## cubic ordered GaAs0.25P0.75 in #215
PBE+D3 results
calculated E_gap: 1.3 eV
measured: GaAs0.25P0.75 (alloy, F-43m): band gap = 2.12 eV (300 K, indirect, single-crystal epitaxial film, optical measurement)

## Ge2SSe in Pmn21, neutral Se-on-S antisite (site 1 of 2), 32-atom cell
r2SCAN meta-GGA results
remark: doubtful: the k-points may have missed a band edge, or a crossing of bands
calculated largest Eg near the Fermi energy: 1.126 eV
calculated energy of the lowest unoccupied state relative to the highest occupied state: 1.126 eV
measured: undoped Ge2SSe (alloy, Pnma): band gap = 1.38 eV (polarised absorption and photoreflectance)

## D024 Ni3Ti
r2SCAN+rVV10 results
electronic DOS in a window of about ±0.4 eV centered on the Fermi energy: 0.297 states/eV per atom

## rhombohedral TaTiCN in #160, point defect F_C, site fraction 1/7
SevenNet-0 (machine-learned potential) results
substitution energy E_sub: -1.4 eV

## rhombohedral BiInC3N6 in #161, point defect Sn_Bi, site fraction 1/4
GGA-PBEsol results
lattice parameter a: 6.346 Å
c-axis length: 29.23 Å
avg. dopant–NN distance (6 neighbors): 2.321 Å
relative change in volume per atom: -2.061 %

## rhombohedral cesium oxide (11-20) surface in #166, film thickness 10.7 Å
r2SCAN meta-GGA results
calculated E_gap: 0.8 eV
measured: bulk Cs2O (R-3m): band gap = 2.0 eV (approximate)

## orthorhombic WHfO4 (1 0 0) surface in #65, film thickness 10.1 Å
GGA-PBEsol results
work function: 4.8 eV

## chromium(III) chloride, 2D form
GGA-PBE results
maximum spin magnetic moment on a single atom: 2.870 μ_B

## rhombohedral ordered Cd0.5Mg0.5O (10-10) surface in #166, film thickness 5.4 Å
GGA-PBE results
electron affinity χ: 3.8 eV

## BaSrO2 in R-3m
GGA-PBE results
mean atomic volume: 20 Å³ per atom

## In2SbBi, (11-20) film, about 7 Å thick ({110} on the underlying cubic axes), with P for the outermost Bi
GGA-PBE results
electron affinity χ: 4.4 eV

## trigonal CoNiS2 (10-10) surface in #164, film thickness 11.6 Å
DFT-LDA results
electronic DOS in a window of about ±0.2 eV centered on the Fermi energy: 0.851 states/eV per atom

## rhombohedral Al2InYN4 (11-20) surface in #160, film thickness 7.8 Å
GGA-PBE results
ionization potential: 3.8 eV

## rhombohedral ordered In0.8Al0.2P0.6Sb0.4 (11-20) surface in #160, film thickness 4.3 Å
PET-MAD-S 1.6+D3(BJ) (machine-learned potential) results
specific surface energy: 0.6 J/m²

## rhombohedral ZnSiAsSb in #160
GGA-PBE results
calculated E_gap: 0.0 eV

## AuSn2 in Pbca, (100) surface, 10.4 Å film
r2SCAN meta-GGA results
electronic DOS in a window of about ±0.2 eV centered on the Fermi energy: 0.435 states/eV per atom

## RuAl in R-3m, neutral Ru vacancy, under -1.5% of biaxial strain in the (111) plane, 32-atom cell, Ru-rich
PET-OMat-S (machine-learned potential) results
E_form: 1.3 eV

## trigonal ordered GaP0.5As0.5 in #156, point defect Sn_P, site fraction 1/9
GGA-PBE results
remark: doubtful
net spin magnetic moment per cell: 0.165 μ_B
maximum spin magnetic moment on a single atom: 0.022 μ_B

## rhombohedral GeSb2SeTe3 in #160, 2D form, 2-layer slab
DFT-LDA results
remark: doubtful
work function: 4.3 eV

## zabuyelite (lithium carbonate) in #15, (0 0 1) surface, film thickness 11.2 Å
GGA-PBEsol results
specific surface energy: 0.2 J/m²

## monoclinic Ta3CN2 in #8, point defect O_N (site 1 of 2), site fraction 1/12
DFT-LDA results
remark: doubtful: it includes the strain energy of another functional's geometry
substitution energy E_sub: -1.3 eV

## trigonal ZnCd2STe2 in #156, neutral point defect Te_Cd (next to 3 S and 1 Te), 24-atom cell, μi = μi(pure element)
PBE+D3(BJ) results
remark: doubtful: it includes the strain energy of another functional's geometry
E_form: 2.9 eV

## trigonal ZrHf2CN2 (10-10) surface in #164, film thickness 5.6 Å
GGA-PBEsol results
electronic DOS in a window of about ±0.2 eV centered on the Fermi energy: 0.503 states/eV per atom

## tetragonal AlIn2Sb3 (1 0 0) surface in #119, film thickness 9.2 Å
DFT-LDA results
electron affinity χ: 4.0 eV

## cubic CdZr3 (1 1 1) surface in #221, film thickness 10.1 Å
GGA-PBEsol results
mean nearest-neighbour distance: 3.023 Å
slab thickness d between the centres of the outermost atoms: 7.668 Å
minimum interatomic distance: 3.009 Å

## trigonal CaH2O2 in #164, 2D form, 2-layer slab
optB86b-vdW results
calculated E_gap: 3.4 eV

## trigonal Ga3AsSb2 in #156, point defect Se_As, site fraction 1/4
GGA-PBE results
substitution energy E_sub: 0.0 eV

## double perovskite IrCaBa2O6, point defect Sr_Ba, site fraction 1/6
DFT-LDA results
remark: doubtful
electronic DOS in a window of about ±0.4 eV centered on the Fermi energy: 0.626 states/eV per atom

## orthorhombic Ag2W3 (0 1 0) surface in #69, film thickness 8.9 Å
GGA-PBEsol results
work function: 4.7 eV

## tetragonal Zn2PdTi (1 1 0) surface in #123, film thickness 8.5 Å
GGA-PBE results
work function: 4.3 eV

## magnesium oxide, (001)-oriented film, thickness t ≈ 8 Å
revTPSS results
ionization potential: 5.2 eV

## monoclinic silicon disulfide in #14, 2D form, 1L
DFT-LDA results
electron affinity χ: 3.5 eV